Q: What does DFT (PBEsol) give for PbP (lead phosphide) (P4/mmm)?
A: The ΔH$_f$ is 0.6 eV/atom.

Task: estimate the DFT (PBE) result for silver(I) selenide (Fm$\bar{3}$m) (remark: without LO-TO splitting).
Answer: highest phonon wavenumber at q = 0 (without LO–TO splitting) 68 cm^-1

Task: estimate the vdW-DF result for TaSi$_4$C$_2$Ge$_3$ (R3m).
Answer: density of electronic states g(E) within roughly 0.2 eV on either side of the Fermi level 0.340 states/eV per atom

Q: What does r²SCAN+D3(BJ) give for gadolinium cuprate (I4/mmm)?
A: The net magnetic moment μ is 2.0 μB/atom.

Task: estimate the hybrid DFT (HSE06) result for a two-dimensional crystal of WMoO$_6$ (tungsten molybdenum oxide) (-1% biaxial strain in its plane).
Answer: calculated direct band gap 3.374 eV

Task: estimate the DFT (PBE) result for the Au-In-Sn compound Au$_4$InSn (R3).
Answer: calculated band-gap energy 0.0 eV

Task: estimate the HSE06@PBE result for cesium peroxide (Immm).
Answer: calculated direct band gap 3.337 eV

Q: What does DFT (PBEsol) give for HfTiSiGe (Pm)?
A: The calculated density is 8.380 g cm⁻³, the average nearest-neighbor distance is 2.561 angstrom, the cell parameter a is 5.152 angstrom, the unit cell dimension b is 3.734 angstrom, the unit-cell edge length c is 6.740 angstrom and the lattice angle β of the conventional cell is 90.69 °.

Q: What does HSE06@PBE give for CaCd$_2$P$_2$ (calcium cadmium phosphide) (P$\bar{3}$m1) (+1.6% uniaxial strain along [11-20], other dimensions held)?
A: The calculated band-gap energy is 1.6 eV.
In experiments on unstrained CaCd2P2 (P-3m1), the band gap is 1.58 eV (powder, photoluminescence).

Q: What does DFT (PBE) give for WZrN$_2$ (tungsten zirconium nitride) (P6$_3$/mmc) (on the lattice of WMoN2)?
A: The calculated band-gap energy is 0.0 eV.

Q: What does DFT (PBEsol) give for L10 iron platinum (P4/mmm) (at 10 GPa)?
A: The density of electronic states g(E) within roughly 0.2 eV on either side of the Fermi level is 0.614 states/eV per atom, the average Fermi velocity is 5.220 10⁵ m/s, the spin polarization ratio near the Fermi energy is -31.33 % and the largest atomic spin magnetic moment is 2.833 μ_B.
As measured, FePt (P4/mmm) has an ordered moment of 2.8 μB (for Fe, by neutron diffraction, on a bulk sample).

Task: estimate the DFT (r2SCAN) result for NaSrIn$_3$P$_4$ (sodium strontium indium phosphide) (P$\bar{4}$3m) (+3% biaxial strain in the (001) plane, other dimensions held).
Answer: total energy per atom referenced to zero strain 16.00 meV per atom and average in-plane stress (tensile positive) 2.904 GPa

Q: What does PET-OMat-S (machine-learned potential) give for cubic SRO (Pm$\bar{3}$m)?
A: The average volume per atom is 13 Å3/atom.
As measured, SrRuO3 (Pnma) has a volume of 12.08 Å³/atom (diffraction).

Q: What does DFT (PBE) give for BaPbF$_4$ (barium lead fluoride) (R$\bar{3}$m)?
A: The bulk modulus K is 60 GPa.

Task: estimate the DFT-LDA result for the Ru-Ir-Co compound RuIrCo$_2$ (C2/m) (+0.8% uniaxial strain along [010]).
Answer: density of electronic states g(E) within roughly 0.2 eV on either side of the Fermi level 1.468 states/eV per atom, average Fermi velocity 3.287 10⁵ m/s, spin polarization ratio near the Fermi energy -7.72 % and largest atomic spin magnetic moment 1.256 μ_B

Q: What does optB88-vdW give for InGaAlAs$_3$ (indium gallium aluminum arsenide) (Imm2)?
A: The calculated band-gap energy is 0.3 eV.

Q: What does DFT (PBE) give for W3MoO12 (P4) (-3% uniaxial strain along [001], other dimensions held)?
A: The electron effective mass m* is 0.24 m_0.

Q: What does DFT (PBE) give for ditantalum nitride (P$\bar{3}$1m)?
A: The cell parameter a is 5.316 angstrom, the unit-cell edge length c is 4.960 angstrom, the calculated density is 15.43 g cm⁻³ and the average nearest-neighbor distance is 2.158 angstrom.
Experimentally, it has a = 5.285, c = 4.919 Å. Experimentally, Ta2N (P63/mmc) has a density of 15.6 g/cm³ (300 K, bulk material).

Q: What does DFT (PBEsol) give for the Lu-Pd-Sn compound Lu$_2$Pd$_2$Sn (P4/mbm) (on the lattice of Lu2Pd2Pb)?
A: The density of electronic states g(E) within roughly 0.2 eV on either side of the Fermi level is 0.520 states/eV per atom.

Q: What does PET-OMat-S (machine-learned potential) give for kyawthuite (bismuth antimonate)?
A: The average volume per atom is 14 Å3/atom.
As measured, it has a volume of 12.86 Å³/atom (293 K, diffraction).

Q: What does DFT-LDA give for PbCd4S4Se (I-4m2)?
A: The cell parameter a is 4.183 angstrom, the unit-cell edge length c is 30.23 angstrom, the calculated density is 5.426 g cm⁻³, the average nearest-neighbor distance is 2.548 angstrom, the shortest bond length from S to its first coordination sphere is 2.510 angstrom and the maximum distance from S to its first-shell neighbors is 2.789 angstrom.

Task: estimate the DFT (PBE) result for tetragonal lead titanium oxide (P4mm) (-2% biaxial strain in the (001) plane).
Answer: cell parameter a 3.765 angstrom, unit-cell edge length c 4.941 angstrom, calculated density 7.186 g cm⁻³, average nearest-neighbor distance 1.986 angstrom, shortest bond length from Ti to its first coordination sphere 1.755 angstrom and maximum distance from Ti to its first-shell neighbors 1.755 angstrom
Measurements on unstrained PbTiO3 (P4mm) find a density of 7.72 g/cm³ (ceramic). Measurements on unstrained PbTiO3 (tetragonal, P4mm) find a = 3.904, c = 4.151 Å.

Q: What does DFT-LDA give for Sc$_2$InGaO$_6$ (scandium indium gallium oxide) (R3) (+3% uniaxial strain along [1-100])?
A: The calculated direct band gap is 3.109 eV.

Q: What does DFT-LDA give for Mg$_2$SnSiN$_4$ (I$\bar{4}$) (+0.75% uniaxial strain along [100])?
A: The average volume per atom is 12 Å3/atom.

Task: estimate the GW (G0W0 from PBE) result for SiGe (P3m1) (at 4 GPa).
Answer: calculated band-gap energy 0.7 eV
In the lab, Si0.5Ge0.5 (alloy, amorphous) shows an optical gap of 1.43 eV (film, hydrogenated a-Si,Ge:H, about 50 at.% Ge, magnetron sputtered, Tauc plot).

Task: estimate the PBE+U result for Cd$_2$NiWO$_6$ (cadmium nickel tungsten oxide) (R$\bar{3}$).
Answer: cell parameter a 5.496 angstrom and unit-cell edge length c 13.79 angstrom

Q: What does DFT (PBEsol) give for fluorite-type LuH2 (Fm-3m)?
A: The density of electronic states g(E) within roughly 0.2 eV on either side of the Fermi level is 0.192 states/eV per atom, the average Fermi velocity is 7.195 10⁵ m/s, the isotropically averaged Drude plasma energy is 5.130 eV and the direction-averaged ρλ is 13.74 10⁻¹⁶ Ω m².

Task: estimate the DFT (PBEsol) result for titanium monosilicide (Cmmm) (-0.5% biaxial strain in the (010) plane).
Answer: maximum distance from Si to its first-shell neighbors 2.802 angstrom and ε$_{zz}$ (z normal to the (010) plane) 0.640 %

Task: estimate the DFT (r2SCAN) result for ScAlNb$_2$O$_8$ (scandium aluminum niobium oxide) (Cm) (on the lattice of LuAlNb2O8).
Answer: average nearest-neighbor distance 1.916 angstrom and avg. NN distance at the Sc site (6 neighbors) 2.108 angstrom

Task: estimate the optB86b-vdW result for CsCl-type AuLi (Pm-3m).
Answer: density of electronic states g(E) within roughly 0.2 eV on either side of the Fermi level 0.240 states/eV per atom

Q: What does DFT (PBE) give for SrPbZr$_2$O$_6$ (strontium lead zirconium oxide) (Pmm2) (at 2.5 GPa)?
A: The calculated band-gap energy is 3.4 eV.

Q: What does HSE06@PBE give for Ga$_4$PAsSb$_2$ (Cm)?
A: The calculated band-gap energy is 0.9 eV.